Computed values

We ran B1WC on the point defect K(Tl) in thallium tin bromide (TlSn2Br5) (Fmmm, no. 69) (sublattice concentration 1/4) and found that its theoretical largest energy gap near the Fermi level is 3.159 eV and its theoretical gap between the highest occupied and lowest unoccupied levels is 3.159 eV. We ran HSE06 on the point defect Al(B)× (next to 1 P) in Al3B2P3As2 (R3m, no. 160) (70-atom host supercell) and found that its theoretical largest energy gap near the Fermi level is 1.179 eV and its theoretical gap between the highest occupied and lowest unoccupied levels is 1.179 eV. As measured, undoped Cu2CdSiS4 (orthorhombic, Pmn21) has a band gap of 2.45 eV. When Pt substituting for Si in Cu2CdSiS4 (Pmn21) (1 in 4) is calculated with DD-RSH-CAM, the theoretical largest energy gap near the Fermi level is 1.153 eV and the theoretical gap between the highest occupied and lowest unoccupied levels is 0.992 eV. When N substituting for O (next to 2 H) in H2FePO5 (C2/c) (3.33% N) is calculated with HSE06 (remark: not the ground state), the theoretical largest energy gap near the Fermi level is 1.559 eV, the theoretical gap between the highest occupied and lowest unoccupied levels is 1.559 eV, the net magnetic moment of the simulation cell (spin only) is 29 μB and the maximum local spin moment is 4.180 μB. We ran HSE06 on the point defect Ag(Ca) (4-fold site) in calcium lanthanum tantalum oxide (Ca2LaTaO6) (Pc, no. 7) (sublattice concentration 1/8) and found that its theoretical largest energy gap near the Fermi level is 3.453 eV, its theoretical gap between the highest occupied and lowest unoccupied levels is 1.951 eV, its net magnetic moment of the simulation cell (spin only) is 1 μB and its maximum local spin moment is 0.439 μB. When MgBiO3 (R3) is calculated with HISS, the theoretical largest energy gap near the Fermi level is 2.935 eV and the theoretical gap between the highest occupied and lowest unoccupied levels is 2.935 eV. In the lab, undoped SrTiO3 (perovskite, I4/mcm) shows a band gap of 3.22 eV (single crystal, 8 K, photoluminescence). When the point defect Ir(Ti) in tetragonal SrTiO3 (I4/mcm, no. 140) (sublattice concentration 1/8) is calculated with HISS (remark: doubtful), the theoretical largest energy gap near the Fermi level is 2.072 eV. In experiments on ZnO (wurtzite, P63mc), the band gap is 3.2 eV. We ran HSE06 on zinc oxide (ZnO) (P3m1, no. 156) and found that its theoretical largest energy gap near the Fermi level is 2.501 eV and its theoretical gap between the highest occupied and lowest unoccupied levels is 2.501 eV. We ran HSE06 on Cd3Hg2Se5 (Cm) and found that its theoretical largest energy gap near the Fermi level is 0.755 eV and its theoretical gap between the highest occupied and lowest unoccupied levels is 0.755 eV. Measurements on undoped GaN (wurtzite, P63mc) find a band gap of 3.4 eV (optical). We ran r2SCAN-L on Cl substituting for N in wurtzite GaN (P63mc) (5.56% Cl) and found that its theoretical largest energy gap near the Fermi level is 1.589 eV and its theoretical gap between the highest occupied and lowest unoccupied levels is 0.000 eV. We ran HSE06 on the point defect Cd(Ti) in manganese titanium vanadium selenide (MnTiVSe4) (P1, no. 1) (sublattice concentration 1/4) and found that its theoretical largest energy gap near the Fermi level is 1.222 eV, its theoretical gap between the highest occupied and lowest unoccupied levels is 1.222 eV, its net magnetic moment of the simulation cell (spin only) is 0.000 μB and its maximum local spin moment is 4.590 μB. In experiments on Ba2BiTaO6 (R-3), the band gap is 3.2 eV (film, 40 nm, optical absorption). When the point defect Se(Ta) in barium bismuth tantalum oxide (Ba2BiTaO6) (R-3, no. 148) (sublattice concentration 1/4) is calculated with HISS, the theoretical largest energy gap near the Fermi level is 2.865 eV and the theoretical gap between the highest occupied and lowest unoccupied levels is 0.000 eV. We ran HSE06 on a neutral In vacancy (site 3 of 4) in In4Al2P5Sb (P1) (48-atom cell) and found that its theoretical largest energy gap near the Fermi level is 1.293 eV and its theoretical gap between the highest occupied and lowest unoccupied levels is 0.000 eV. When the point defect Mo(Sn) in orthorhombic Cd2SnO4 (sublattice concentration 1/4) is calculated with HSE06 (remark: doubtful: the moment doesn't fit the electron count, so bands are partly filled on this k-mesh), the theoretical largest energy gap near the Fermi level is 1.133 eV, the theoretical gap between the highest occupied and lowest unoccupied levels is 0.000 eV, the net magnetic moment of the simulation cell (spin only) is 1.5 μB and the maximum local spin moment is 0.987 μB. Experiment gives undoped BeSe (F-43m) a band gap of 4.0 eV. We ran HSE06+D3(BJ) on the point defect As(Se) in beryllium selenide (BeSe) (P-3m1, no. 164) (sublattice concentration 1/18) and found that its theoretical largest energy gap near the Fermi level is 3.284 eV and its theoretical gap between the highest occupied and lowest unoccupied levels is 0.000 eV. In the lab, undoped AgAlS2 (chalcopyrite, I-42d) shows a band gap of 3.13 eV. We ran RS-DDH on the point defect Ni(Ag) in chalcopyrite AgAlS2 (I-42d, no. 122) (sublattice concentration 1/8) and found that its theoretical largest energy gap near the Fermi level is 2.804 eV, its theoretical gap between the highest occupied and lowest unoccupied levels is 2.804 eV, its net magnetic moment of the simulation cell (spin only) is 1 μB and its maximum local spin moment is 0.931 μB. We ran CAM-B3LYP on strontium manganese fluoride (SrMnF5) (C2/c, no. 15) (remark: not the ground state; doubtful) and found that its theoretical largest energy gap near the Fermi level is 6.817 eV. In experiments on Cu2ZnSiSe4 (Pmn21), the band gap is 2.35 eV (roughly, a direct gap, at room temperature, by electrolyte electroreflectance, on a single crystal). We ran WC on the point defect Cd(Zn) in wurtzite-stannite Cu2ZnSiSe4 (Cd doping level: 25%) and found that its theoretical largest energy gap near the Fermi level is 0.389 eV and its theoretical gap between the highest occupied and lowest unoccupied levels is 0.389 eV. When LaBi2AlO6 (R3) is calculated with DD-r2SCANH, the theoretical largest energy gap near the Fermi level is 4.387 eV and the theoretical gap between the highest occupied and lowest unoccupied levels is 4.387 eV. When the point defect Va(O)× (site 2 of 10) in hilgardite-1A (Ca2H2B5O10Cl) (40-atom host supercell) is calculated with PBEsol+D3(BJ), the theoretical largest energy gap near the Fermi level is 3.798 eV and the theoretical gap between the highest occupied and lowest unoccupied levels is 3.798 eV. We ran HSE06 on Al4PAs2Sb (Amm2) and found that its theoretical largest energy gap near the Fermi level is 1.351 eV and its theoretical gap between the highest occupied and lowest unoccupied levels is 1.351 eV. When undoped S (Fddd) is measured, the band gap is 2.6 eV (300 K). When Ag substituting for S in S (P3221) (1 in 54) is calculated with MGGAC, the theoretical largest energy gap near the Fermi level is 1.232 eV and the theoretical gap between the highest occupied and lowest unoccupied levels is 0.548 eV. We ran PBEsol on the point defect Bi(Cu) in melilite-type Sr2CuSi2O7 (sublattice concentration 1/4) and found that its theoretical largest energy gap near the Fermi level is 1.786 eV and its theoretical gap between the highest occupied and lowest unoccupied levels is 0.018 eV. We ran DD-RSH-CAM on P substituting for S (site 2 of 2) in KHS (Pmc21) (1 in 8) (remark: doubtful) and found that its theoretical largest energy gap near the Fermi level is 4.038 eV.